First-principles data

According to DD-r2SCANH, Cd2GeSiAs4 in I-4, tetragonal (at 6 GPa) has a theoretical band gap Eg of 1.49 eV. At the r2SCAN meta-GGA level, SrPtSi2 in R-3m, rhombohedral shows a theoretical band gap Eg of 0.00 eV. At the r2SCAN meta-GGA level, FeNi2Se4 in C2/m (remark: doubtful) shows a theoretical band gap Eg of 0.00 eV. Experimentally, it has a band gap of 0 eV (metallic, no gap). At the r2SCAN meta-GGA level, TiAlO3 in R-3, rhombohedral shows a theoretical band gap Eg of 0.00 eV. According to DD-RSH-CAM+SOC, YAsO3 in R3m, rhombohedral has a theoretical band gap Eg of 7.07 eV. At the AM05 level, ScAlPAs in R3m, rhombohedral (biaxially strained by -0.5% in the (11-20) plane) shows a theoretical band gap Eg of 0.94 eV. According to HSE06 hybrid DFT, HfTaNbC3 in P3m1, trigonal (biaxially strained by +1.2% in the (11-20) plane) has a theoretical band gap Eg of 0.00 eV. At the r2SCAN meta-GGA level, Ti2Ta3 in R-3m shows a theoretical band gap Eg of 0.00 eV. According to SG4, SnGe2Si5 in P-42m, tetragonal (+2% [001] uniaxial strain) (remark: doubtful: the gap is so narrow that the bands may be crossed or inverted) has a theoretical band gap Eg of 0.03 eV. According to HSE06+D3(BJ), SOCl2 in P2_1/m, monoclinic has a theoretical band gap Eg of 4.77 eV. According to HSE06 hybrid DFT, RbZnSbI6 in P312, trigonal has a theoretical band gap Eg of 3.02 eV. At the evGW@r2SCAN level, chalcopyrite CuGaS2 shows a theoretical band gap Eg of 2.06 eV. Experiment gives it a band gap of 2.53 eV (with an exciton binding energy of 29 meV added, extrapolated to 0 K, by photoluminescence, on a single crystal). According to HSE06 hybrid DFT, Ag2NaAsSe4 in I-4 has a theoretical band gap Eg of 1.26 eV. At the HSE06 hybrid DFT level, K2AuBr4 in P4/mmm (remark: doubtful: a missing or small moment may come from starting with too little spin, or none) shows a theoretical band gap Eg of 0.00 eV. At the HSE06 hybrid DFT level, Sn4Ge2Si3C3 in P1, triclinic shows a theoretical band gap Eg of 0.00 eV. At the r2SCAN meta-GGA level, alpha-GeTe in R3m, rhombohedral (at 1 GPa) shows a theoretical band gap Eg of 0.52 eV. Measurements on GeTe (R3m) at ambient pressure find an optical gap of 0.8 eV (crystalline, approximate absorption edge, probably Burstein-shifted above the true gap).